Computed values

Within PBE0, γ'-molybdenum monocarbide in P6_3/mmc is found to have a mean atomic volume of 10.2 Å³/atom.
Measurements on NiO (Fm-3m) find a volume of 9.11 Å³/atom (diffraction). Within PBE0, bunsenite (nickel(II) oxide) is found to have a mean atomic volume of 9.1 Å³/atom.
Experimentally, KClO4 (Pnma) has a volume of 14.80 Å³/atom (120 K, diffraction). potassium perchlorate in Pnma was studied in HSE06, where its mean atomic volume equals 15.8 Å³/atom.
Experimentally, SnTe (Fm-3m) has a volume of 31.55 Å³/atom (diffraction). Within MS2, rock-salt tin(II) telluride in Fm-3m is found to have a mean atomic volume of 31.9 Å³/atom.
In the lab, Cr (Im-3m) shows a volume of 11.99 Å³/atom (diffraction). Cr in Im-3m was studied in revPBE+D3, where its mean atomic volume equals 11.2 Å³/atom.
In experiments on BaIrO3 (Pm-3m), the volume is 13.79 Å³/atom (diffraction). Within rVV10, cubic perovskite barium iridate is found to have a mean atomic volume of 13.6 Å³/atom.
Within BEEF-vdW, β-cobalt aluminide is found to have a mean atomic volume of 11.7 Å³/atom.
Within BLYP, BiSbTeSe2 in R3m (remark: it relaxed far from the starting structure) is found to have a mean atomic volume of 49.2 Å³/atom.
Experiment gives CsF (Fm-3m) a volume of 27.11 Å³/atom (diffraction). Within r2SCAN, at 300 K with vibrations, rock-salt cesium fluoride in Fm-3m is found to have a mean atomic volume of 28.0 Å³/atom.
In experiments on AgBiP2Se6 (R-3), the volume is 25.30 Å³/atom (293 K, diffraction). AgBiP2Se6 in R-3 was studied in vdW-DF3-opt2, where its mean atomic volume equals 25.3 Å³/atom.
chalcopyrite LiInTe2 in I-42d was studied in LAK, where its mean atomic volume equals 35.1 Å³/atom.
PbVO3Cl in Pnma was studied in BLYP (remark: it relaxed far from the starting structure), where its mean atomic volume equals 20.6 Å³/atom.
Heusler Ni2HfAl in Fm-3m was studied in r²SCAN, where its mean atomic volume equals 13.8 Å³/atom.
When Co2Si (Pnma) is measured, the volume is 10.89 Å³/atom (diffraction). orthorhombic dicobalt silicide was studied in PBE, where its mean atomic volume equals 10.6 Å³/atom.
GdAl2 in Fd-3m was studied in r2SCAN+D4, where its mean atomic volume equals 20.2 Å³/atom.
defect chalcopyrite HgGa2Se4 in I-4 was studied in HSEsol, where its mean atomic volume equals 25.2 Å³/atom.
When KCu4AsS4 (P21) is measured, the volume is 19.65 Å³/atom (293 K, diffraction). KCu4AsS4 in P2_1 was studied in r2SCAN+rVV10, where its mean atomic volume equals 18.9 Å³/atom.
In experiments on CuMnO2 (C2/m), the volume is 11.38 Å³/atom (diffraction). Within HSE06+D3, crednerite (CuMnO2) is found to have a mean atomic volume of 11.3 Å³/atom.
Experiment gives NdGaO3 (Pnma) a volume of 11.44 Å³/atom (diffraction). Within revPBE+D3, orthorhombic neodymium gallate is found to have a mean atomic volume of 11.8 Å³/atom.
As measured, PrB6 (Pm-3m) has a volume of 10.00 Å³/atom (diffraction). Within LAK, praseodymium hexaboride in Pm-3m is found to have a mean atomic volume of 10.3 Å³/atom.
Experimentally, MnB4 (C2/m) has a volume of 7.33 Å³/atom (diffraction). Within r²SCAN, manganese tetraboride in P2_1/c is found to have a mean atomic volume of 7.2 Å³/atom.
scheelite-type barium tungstate in I4_1/a was studied in MS2, where its mean atomic volume equals 16.8 Å³/atom.
YFe3 in R-3m was studied in rVV10, where its mean atomic volume equals 15.1 Å³/atom.
Within r2SCAN+D4, Sc5Ge3 in P63/mcm is found to have a mean atomic volume of 19.9 Å³/atom.
Experiment gives OsSi (P213) a volume of 13.22 Å³/atom (diffraction). FeSi-type osmium monosilicide was studied in HSE06+D3, where its mean atomic volume equals 12.8 Å³/atom.
Within SCAN, Sc5Ga3 in P6_3/mcm is found to have a mean atomic volume of 20.8 Å³/atom.
When CsSCN (Pnma) is measured, the volume is 26.31 Å³/atom (diffraction). Within PBE+D3, cesium thiocyanate in Pnma is found to have a mean atomic volume of 26.6 Å³/atom.
Measurements on CaB6 (Pm-3m) find a volume of 10.21 Å³/atom (diffraction). calcium hexaboride in Pm-3m was studied in vdW-DF3-opt2, where its mean atomic volume equals 10.0 Å³/atom.
In experiments on FeB (Pnma), the volume is 8.23 Å³/atom (300 K, diffraction). β-iron monoboride in Pnma was studied in vdW-DF-cx, where its mean atomic volume equals 7.8 Å³/atom.
In the lab, TlInP2Se6 (P-1) shows a volume of 26.06 Å³/atom (175 K, diffraction). TlInP2Se6 in P-1 was studied in HSE06 (remark: it relaxed far from the starting structure), where its mean atomic volume equals 30.2 Å³/atom.
Experimentally, LiBr (Fm-3m) has a volume of 20.81 Å³/atom (diffraction). Within PBE0, rock-salt lithium bromide is found to have a mean atomic volume of 20.6 Å³/atom.
Measurements on Hf2Au (I4/mmm) find a volume of 20.19 Å³/atom (diffraction). Hf2Au in I4/mmm was studied in LAK, where its mean atomic volume equals 21.1 Å³/atom.